1. MgPb$_2$TeO$_6$ (space group P4/mmm), P4/mmm order with 33% unlike pairs: DFT-PBE D$_{calc}$ 8.167 g cm⁻³, mean NN distance 2.091 Å
2. Pd3HgC (space group Pm-3m): DFT-PBE formation energy per atom 0.1 eV per atom
3. Sc$_2$In$_2$AlN$_5$ (space group I4mm): DFT-PBE volume per atom 12 Å³ per atom
4. chalcopyrite AgGaSe$_2$: DFT-r2SCAN melting temperature T$_m$ 1118 K [experiment: melting point 847 °C]
5. FeMnSSe (space group R3m), +2.4% biaxial strain in the (10-10) plane, other dimensions held: vdW-DF mean carrier speed at the Fermi energy 2.749 10⁵ m/s, max. atomic spin moment m$_s$ 3.758 μB
6. ordered Si$_{0.5}$Ge$_{0.3}$Sn$_{0.2}$ (space group R3m), -1.5% biaxial strain in the (0001) plane: DFT-PBE density of states within about 0.2 eV of the Fermi energy 0.082 states/eV per atom, strain-induced change in total energy 5.500 meV/atom, average in-plane normal stress (+ tensile, − compressive) -2.358 GPa
7. rhombohedral CsGeCl3 (space group R3m), on the lattice of CsGeBr3: DFT-PBEsol theoretical E$_g$ 2.0 eV
8. Gd$_2$IrRh$_4$B$_4$ (space group Fmmm): PBE+U volume per atom 14 Å³ per atom
9. cubic CeO$_2$: DFT-PBE volume per atom 14 Å³ per atom [experiment: volume 13.18 Å³/atom (298 K, diffraction)]
10. ordered In$_{0.5}$Ga$_{0.5}$Se (space group R3m): rev-vdW-DF2 bulk elastic modulus 27 GPa
11. Ge$_3$Ga$_2$Te$_6$ (space group R3m), -1% biaxial strain in the (0001) plane: vdW-DF-cx theoretical E$_g$ 0.0 eV
12. GaSbTe3 (space group R3m): vdW-DF-C09 theoretical E$_g$ 0.0 eV
13. NbW$_2$Mo$_3$S$_6$Se$_6$ (space group P$\bar{6}$2m): DFT (LDA) theoretical E$_g$ 0.0 eV
14. GeSiC2 (space group R3m): HSE06@PBE theoretical E$_g$ 2.0 eV
15. Sc$_2$BN$_3$ (space group P6$_3$mc): PET-OMAD-S (machine-learned potential) volume per atom 12 Å³ per atom
16. SnWS$_5$ (space group C2), +1.5% shear strain between [010] and [100]: DFT-PBEsol (remark: doubtful: the cells may differ in a second way, such as a distortion that only some of them made, so their differences needn't come from the stated change) electron effective mass 0.60 mₑ
17. W3GaN (space group Pm-3m): DFT-PBEsol formation energy per atom 0.0 eV per atom
18. ReO3-type WO$_3$, +2% uniaxial strain along [001]: rev-vdW-DF2 (remark: without LO-TO splitting) highest phonon wavenumber at q = 0 (without LO–TO splitting) 569 cm⁻¹
19. WC (space group P6$_3$mc), on the lattice of WN: WC density of states within about 0.2 eV of the Fermi energy 0.261 states/eV per atom, mean carrier speed at the Fermi energy 3.799 10⁵ m/s
20. Pb$_3$Zn$_3$S$_2$Se$_4$ (space group P4mm): DFT-PBEsol (remark: doubtful: it includes the strain energy of another functional's geometry) formation energy per atom -0.4 eV per atom
21. ordered In$_{0.2}$Ga$_{0.8}$P (space group R3m): DFT-PBEsol (remark: doubtful: the result may have an error that comes from the set-up or the analysis) electron effective mass 0.13 mₑ
22. Mg$_3$Li$_2$Au (space group P$\bar{3}$m1), -1.5% biaxial strain in the (10-10) plane: RPBE volume per atom 19 Å³ per atom
23. MoSe2, sheet, +1% biaxial strain in its plane: RPBE ionization energy 5.3 eV
24. V$_4$Zn$_5$ (space group I4/mmm), -0.8% biaxial strain in the (001) plane: DFT (LDA) volume per atom 13 Å³ per atom [experiment: unstrained V4Zn5 (I4/mmm): volume 14.22 Å³/atom (diffraction)]
25. Sn$_2$GeSiO$_6$ (space group R3): DFT-PBEsol D$_{calc}$ 5.099 g cm⁻³, mean NN distance 1.874 Å, cell parameter a 4.849 Å, lattice parameter c 20.82 Å, average Sn-site bond length (3 nearest neighbors) 2.142 Å
26. Sr$_2$TiNbO$_6$ (space group P4/mmm), +1.5% biaxial strain in the (001) plane, other dimensions held: WC theoretical E$_g$ 0.0 eV
27. Ba$_2$ZrTiO$_6$ (space group Pmm2), at 12 GPa: DFT-PBE longest O bond length in the first coordination shell 2.094 Å, volumetric strain -7.237 %
28. SrSi$_2$ (space group P4$_1$32): DFT-r2SCAN volume per atom 23 Å³ per atom [experiment: volume 23.04 Å³/atom (diffraction)]
29. ordered W$_{0.5}$Mo$_{0.5}$O$_3$ (space group Cmcm), -3% biaxial strain in the (001) plane: SevenNet-l3i5 (machine-learned potential) strain-induced change in total energy 31.70 meV/atom, average in-plane normal stress (+ tensile, − compressive) -12.61 GPa
30. In$_3$P$_2$As (space group P3m1): MACE-MPA-0 (machine-learned potential) volume per atom 28 Å³ per atom
31. SrPbSn$_2$O$_6$ (space group Amm2): DFT-PBE formation energy per atom -1.8 eV per atom
32. ilmenite-type MnSnO$_3$ (space group R$\bar{3}$): DFT-PBEsol magnetic moment per atom 0.0 Bohr magnetons per atom